zinc-blende InP in F-43m / r²SCAN / bulk modulus: 68 GPa [experiment: bulk modulus 71 GPa (from measured elastic constants)]
SrAuZn2Ge in #42 / r²SCAN / bulk modulus: 73 GPa